Compound	Symmetry	System	Functional	Remark	Calculated bandgap [eV]	measured
In2CuGa	No. 123	-	mBEEF	-	0.00	-
(001) SrGa2Al surface	No. 62	t_film = 11.4 Å	HISS	-	0.00	-
CeRhP	No. 109	-	HISS	-	0.00	-
(110) TaNb2W3 surface	No. 123	t_film = 9.1 Å	DFT (LDA)	-	0.00	-
Ba2CaWO6	C2/m	(010) surface, 5.9 Å film	hybrid DFT (HSE06)	-	3.78	bulk Ba2CaWO6 (I4/m): optical gap = 3.6 eV (at room temperature, from the onset of optical absorption)
Sc3Pt3CuGe2	P-62m	(10-10) surface, 22.7 Å film	DFT-PBEsol	-	0.00	-
In2Te3	No. 12	isolated sheet, 1-layer slab	HSE06+D3	-	1.44	bulk In2Te3 (F-43m): band gap = 1.2 eV
(110) HfZrAg surface	No. 107	t_film = 6.8 Å	hybrid DFT (HSE06)	-	0.00	-
Au8Al	C2/m	(100) surface, 4.4 Å film	hybrid DFT (HSE06)	-	0.00	-
(001) V3CrMn surface	No. 63	t_film = 8.1 Å	hybrid DFT (HSE06)	-	0.00	-
Mg3ZnMo4O16	No. 5	-	B3PW91	-	4.28	-
(311) L12 TiCo3 surface	-	t_film = 4.3 Å	PBEsol+DMFT	-	0.00	-
(110) TaMn2Ge surface	No. 225	t_film = 10.4 Å	DFT (r2SCAN)	-	0.00	-
(100) ordered ZrIn0.5Al0.5 surface	No. 119	t_film = 4.1 Å	hybrid DFT (HSE06)	-	0.00	-
(11-20) Ti4CuGaN2 surface	No. 187	t_film = 7.4 Å	DFT (LDA)	-	0.00	-
TiTaWAl	-	slab cut parallel to the (110) plane, around 12 angstroms thick, outermost aluminum swapped out for gallium	WC	-	0.00	-
Gd2S3-type Y2O3	-	-	HSEsol	-	4.24	Y2O3 (cubic, Ia-3): band gap = 5.6 eV
(11-20) KGeVCl6 surface	No. 149	t_film = 13.0 Å	DFT (LDA)	doubtful: the gap is so narrow that the bands may be crossed or inverted	0.07	-
(001) V11Fe surface	No. 71	t_film = 18.6 Å	HISS	-	0.00	-
(110) Ti3WRu2 surface	No. 123	t_film = 4.3 Å	hybrid DFT (HSE06)	-	0.00	-
(110) Co3Si surface	No. 63	t_film = 14.2 Å	hybrid DFT (HSE06)	-	0.00	bulk Co3Si (phase not stated): band gap = 0 eV (metallic, no gap)
MnRhCoSi	No. 216	-	hybrid DFT (HSE06)	-	0.00	-
NiPtO3	No. 148	-	HISS	not the ground state	4.20	-
Fe2Co3Pt5	P4/mmm	-	HSE12	-	0.00	-